Formula	Space group	System	Functional	Remark	Result	measured
WMo7N8	P-6m2	-1% uniaxial strain along [1-100]	DFT-PBEsol	doubtful: the average over energy may be far from the value at the Fermi level itself, and can even change the other way	density of states N(E) averaged over approximately EF ± 0.4 eV 0.391 states/eV per atom	-
InGaPAs	#160	-1.5% biaxial strain parallel to (0001)	GFN1-xTB (tight binding)	without LO-TO splitting	highest optical phonon frequency at Γ 321 1/cm	-
sodium tin nitride NaSnN	#186	-2% [0001] uniaxial strain	revPBE	-	volume per atom 18.1 Å³ per atom	unstrained NaSnN (P63mc): volume 17.44 Å³/atom (220 K, diffraction)
RuNi3Ge2Si2	Pm	-	DFT-PBEsol	-	minimum distance from Ge to its nearest neighbors 2.339 Å; distance from Ge to its farthest first-shell neighbor 2.712 Å	-